Computed values

Formula  Symmetry  Case  measured  Functional  Remark  Highest phonon wavenumber at q = 0 (without LO–TO splitting) [1/cm]
B2 AlCo  Pm-3m  sheared by +1.2% between the [110] and [001] axes  -  HSE06  without LO-TO splitting  351
CrNi2  Immm  at the lattice parameters of MoNi2  -  r2SCAN  without LO-TO splitting  229
Pb6SSe4Te  P3m1  -  -  PBEsol  without LO-TO splitting  200
Mo4Si2CN  P-3m1  -  -  HISS  without LO-TO splitting  620
Cu2S4SnZn  I-4  -  highest zone-centre phonon = 352 cm⁻¹ (single crystal, polarised Raman scattering)  r2SCAN  without LO-TO splitting  344
GaIn4N5  I4/m  -  -  SevenNet-l3i5 (machine-learned potential)  without LO-TO splitting  509
BeZn3S2Se2  R3m  -  -  PET-OMAD-S (machine-learned potential)  without LO-TO splitting  578
AuTa  Cmme  -  -  PBEsol  without LO-TO splitting  185